DFT results

r2SCAN gives tetragonal CrOsHgZn (P4mm) (under 8 GPa) a net magnetization of 0.84 μ_B/atom.

PET-MAD-S 1.6 (machine-learned potential) gives rhombohedral TaSi4C5 (R3m) a K0 of 206 GPa.

PBEsol predicts that tetragonal Sc2GaN3 (I4/mmm) has an elastic stiffness constant C13 of 137.2 GPa, an elastic stiffness constant C33 of 367.0 GPa, an elastic stiffness constant C44 of 153.3 GPa, a Poisson's ratio from the Hill-averaged bulk and shear moduli of 0.221, a longitudinal wave velocity of the polycrystalline aggregate of 8.784 km s⁻¹ and a polycrystalline shear wave velocity of 5.255 km s⁻¹.

PBEsol predicts that orthorhombic BAl3Sb4 (Pmm2) has a ΔHf of 0.35 eV atom⁻¹.

PBEsol predicts that monoclinic Ta2W2MoN5 (C2) has an average volume per atom of 10.3 Å^3/atom.

PBE predicts that orthorhombic ordered Hf1.5Zr0.5N (Amm2) (biaxial ε∥ = -3%, (001) plane) has an average volume per atom of 15.1 Å^3/atom.

HSE06@PBE gives Ga3AlO6 (R3) (-0.75% uniaxial strain along [0001]) a computed minimum direct band gap of 5.232 eV. When Al0.5Ga1.5O3 (alloy, monoclinic beta, C2/m) is measured, the band gap is 5.15 eV (film, XPS energy loss onset).

rev-vdW-DF2 gives hexagonal ordered W0.5Mo0.5Te2 (P-6m2) (biaxial ε∥ = +1.5%, (0001) plane) a harmonic mean of the directional hole effective masses of 1.259 m0, a strain energy of 5.137 meV/atom and an average in-plane stress (σxx + σyy)/2 (tensile > 0) of 2.169 GPa.